## trigonal TiAs2O6Cl2 (space group No. 147)
HSE06+D3(BJ) results
C33: 16.32 GPa
C44: 8.82 GPa
polycrystalline Poisson's ratio ν (Hill average): 0.114

## monoclinic Ag2B2SeTe3 (space group No. 5), -1.5% biaxial strain parallel to (001)
r²SCAN0 results
calculated direct band gap: 2.490 eV

## trigonal ZnSe (space group No. 156), at the lattice parameters of ZnS
PBEsol0 results
calculated band gap: 3.7 eV
expt.: unstrained ZnSe (zincblende, F-43m): band gap 2.7 eV (298 K)

## tetragonal CaNiRuSi2 (space group No. 119), at the lattice parameters of CaPdRuSi2
r2SCAN results
mean NN distance: 2.534 angstrom
mean distance between the nickel site and the 4 closest atoms: 2.372 angstrom

## trigonal Ti3C2N (space group No. 164)
PBEsol results
lowest zone-center optical phonon frequency (negative if imaginary): 193.3 cm-1
phonon contribution to the basal-plane electrical resistivity at 300 K: 10.82 μΩ-cm
phonon-induced electrical resistivity in the c direction at 300 K: 15.18 μΩ-cm
λ_ep: 0.319
electronic mean free path ℓ at 300 K: 11.10 nm

## monoclinic Sn4Se3S5 (space group No. 8)
vdW-DF2 results
remark: doubtful
conduction-band effective mass: 0.39 m0

## tetragonal Al5As4Sb (space group No. 119), -0.5% strain applied along the [001] axis
HSE06 results
calculated direct band gap: 1.836 eV

## tetragonal MnRh2Al3 (space group No. 123), +0.75% biaxial strain parallel to (001)
HISS results
calculated band gap: 0.0 eV

## Hg2MnZnS2Se2 (space group P1), +3% biaxial strain in the (001) plane
r²SCAN+rVV10 results
magnetic moment per atom: 0.0 μB/atom

## tetragonal Mg2PtAg (space group No. 123)
SCAN+rVV10 results
electronic density of states near the Fermi level (within about 0.2 eV): 0.274 states/eV per atom
Fermi velocity averaged over the Fermi surface: 9.149 10⁵ m/s

## monoclinic Cd3Al3SbAs2Se3 (space group No. 8)
rSCAN results
remark: doubtful: it includes the strain energy of another functional's geometry
mixing energy relative to CdAlAsSe and CdAlSbSe in the R3m structure: 0.172 meV/atom

## trigonal In2CH2 (space group No. 164)
PBEsol results
atomic volume: 17 Å^3/atom

## CuAgIn4 (space group P4/mmm)
r2SCAN results
remark: without LO-TO splitting
highest Γ-point phonon frequency: 163 cm-1

## trigonal ZnS (space group No. 156)
HSE06 results
atomic volume: 20 Å^3/atom
expt.: ZnS (16-layer polytype, P63mc): volume 19.78 Å³/atom (diffraction)

## Nb2MoRu (space group Fm-3m)
PBEsol results
electron-phonon resistivity at 300 K: 13 μΩ-cm

## Mo2Pd5Ir (space group Amm2), +2.25% shear strain between [100] and [001]
SevenNet-0 (machine-learned potential) results
E(ε) − E(0): 1.583 meV/atom
τ_shear: 1.472 GPa

## orthorhombic AlB2N3 (space group No. 44)
rSCAN results
calculated band gap: 3.7 eV

## CaC2-type BaO2, -4.5% biaxial strain parallel to (110)
HSEsol results
calculated band gap: 3.6 eV

## tetragonal Hf4PdHg (space group No. 123)
BLYP results
remark: without LO-TO splitting
highest Γ-point phonon frequency: 147 cm-1

## BaAuSn (space group P63/mmc)
MACE-MPA-0 (machine-learned potential) results
atomic volume: 33 Å^3/atom

## IrPt2Al2 (space group P-3m1)
PBEsol results
lowest zone-center optical phonon frequency (negative if imaginary): 119.7 cm-1

## NiAs-type ScTe, +1.5% strain applied along the [11-20] axis
PBEsol results
remark: doubtful
Fermi velocity averaged over the Fermi surface: 3.052 10⁵ m/s

## 3R-NbS2 (space group R3m), +0.75% shear strain between [11-20] and [1-100]
GFN1-xTB (tight binding) results
calculated band gap: 0.0 eV
expt.: unstrained NbS2 (2H, P63/mmc): band gap 0 eV (a metal, no gap)

## tetragonal SrAg2Ge2 (space group No. 139)
r²SCAN+SOC results
atomic volume: 21 Å^3/atom
expt.: volume 21.49 Å³/atom (diffraction)